DFT results

CaPb2 (R-3m) / PBEsol / electronic DOS in a window of about ±0.2 eV centered on the Fermi energy 0.230 states/eV per atom / average electron speed at the Fermi level 5.155 10⁵ m/s / VRH shear modulus G 18.34 GPa / Young's modulus E in the Hill approximation 46.45 GPa / c11 52.37 GPa / c12 22.25 GPa
indium gallium aluminum phosphide In₃Ga₂AlP₆ (Pm) / r2SCAN / ΔHf -0.46 eV atom⁻¹
Rh2Pt4In7Sn (Pm), +1.6% uniaxial strain along [100] / PET-MAD-S 1.6 (machine-learned potential) / cell volume per atom 21.0 Å^3/atom
barium hafnium sulfide Ba₄Hf₃S₁₀ (I4/mmm), +1.2% shear strain between [100] and [001] / r2SCAN / energy relative to the unstrained structure 0.336 meV per atom / shear stress component 0.344 GPa
Mg-Pd-Zn compound MgPd₄Zn₄ (I4/mmm) / PBEsol / ΔHf -0.44 eV atom⁻¹
C₂H₁₂N₁₂O₄ (C2/c) / r2SCAN+D3(BJ) / cell volume per atom 8.9 Å^3/atom; vs measured: volume = 9.21 Å³/atom (173 K, diffraction)
Eu4 O1 Sb2 (I4/mmm), +1.6% biaxial strain in the (001) plane / SevenNet-l3i5 (machine-learned potential) / cell volume per atom 29.3 Å^3/atom
CdMnSe2 (Cm), +1.6% biaxial strain in the (001) plane, other dimensions held / PBEsol / CBM effective mass 0.14 m_0